Computed values

In the lab, unstrained CaIrO3 (post-perovskite, Cmcm) shows a band gap of 0.34 eV (resistivity). With GGA-PBE, we obtain for post-perovskite CaIrO$_{3}$ (biaxially strained by -1% in the (001) plane) a calculated band-gap energy of 0.00 eV.
Calculations on BaTe in No. 225 (same cell size and shape as EuTe) with PBEsol+U yield a calculated band-gap energy of 0.81 eV.
Calculations on Cs2PbSiO4 in P-3m1 with DFT-LDA yield a calculated band-gap energy of 0.00 eV.
With HSE06@PBE, we obtain for W4S7Se in Pm (-0.8% biaxial strain in the (001) plane) a calculated band-gap energy of 1.33 eV.
With PBE0@PBE, we obtain for cubic KCdF$_{3}$ (at 12 gigapascals) a calculated band-gap energy of 5.86 eV.
In the lab, unstrained La2O3 (P-3m1) shows a band gap of 5.5 eV. Calculations on La2O3 in P-3m1 (+2.4% biaxial strain in the (10-10) plane, other dimensions held) with HSE06@PBE yield a calculated band-gap energy of 5.67 eV.
Experiment gives Cu (Fm-3m) a band gap of 0 eV (a metal, no gap). With DFT-LDA, we obtain for hcp Cu a calculated band-gap energy of 0.00 eV.
Calculations on LaYO$_{3}$ in No. 156 (biaxially strained by -0.5% in the (10$\bar{1}$0) plane) with HSE06@PBE yield a calculated band-gap energy of 5.86 eV.
With TPSS, we obtain for a nanosheet of CdO (same cell size and shape as SnO) a calculated band-gap energy of 0.55 eV.
In the lab, unstrained HfNCl (β, R-3m) shows a band gap of 3.5 eV (indirect, approximate). With PBEsol0, we obtain for HfNCl in R-3m (+2.4% biaxial strain in the (0001) plane) a calculated band-gap energy of 3.94 eV.
In the lab, WMoS2Se2 (alloy, P63/mmc) shows an optical gap of 1.74 eV (nanostructure, UV-Vis absorbance). Calculations on WMoS$_{2}$Se$_{2}$ in No. 187 (biaxially strained by -1.5% in the (0001) plane) with GW (G0W0 from PBE) (remark: doubtful) yield a calculated band-gap energy of 1.27 eV.
With GGA-PBE, we obtain for Mg2CdZn2O5 in R3m (+2% uniaxial strain along [11-20]) a calculated band-gap energy of 0.68 eV.
Calculations on Pb2ZrTiO6 in Amm2 (+1% uniaxial strain along [100]) with GGA-PBE yield a calculated band-gap energy of 2.20 eV.
With HSE06@PBE, we obtain for a sheet of BiSbSe3 a calculated band-gap energy of 1.12 eV.
With HSE06 hybrid DFT, we obtain for rock-salt MgS a calculated band-gap energy of 3.83 eV.
In experiments on unstrained CuAlCl2Br2 (alloy, P-42c), the optical gap is 4.39 eV (diffuse reflectance onset). With HSE06 hybrid DFT, we obtain for CuAlCl$_{2}$Br$_{2}$ in No. 8 (uniaxial [010] strain of +2%) a calculated band-gap energy of 3.12 eV.
With LDA+U, we obtain for CuGaW$_{2}$O$_{8}$ in No. 3 a calculated band-gap energy of 0.95 eV.
In the lab, Al2O3 (R-3c) shows a band gap of 9.0 eV (α (corundum), approximate value). Calculations on alpha-Al2O3 in R-3c with HSE06 hybrid DFT yield a calculated band-gap energy of 7.96 eV.
With DFT-LDA, we obtain for In$_{3}$GaSbBi$_{3}$ in No. 25 (uniaxial [100] strain of +1%) a calculated band-gap energy of 0.00 eV.
With DFT-LDA, we obtain for HfNbC$_{2}$ in No. 227 a calculated band-gap energy of 0.00 eV.
When WSSe (P3m1) is measured, the optical gap is 1.9 eV (film, 1 layer, 0 K, photoluminescence). With GW (G0W0 from LDA), we obtain for WSSe in No. 187 (remark: doubtful) a calculated band-gap energy of 1.33 eV.
Calculations on HfNbSe4 in P2/m (at 4 GPa) with AM05 yield a calculated band-gap energy of 0.00 eV.
With HSE06@PBE, we obtain for GeSiO$_{4}$ in No. 8 a calculated band-gap energy of 6.01 eV.
With LDA+U, we obtain for YAgTi$_{2}$O$_{6}$ in No. 31 a calculated band-gap energy of 1.40 eV.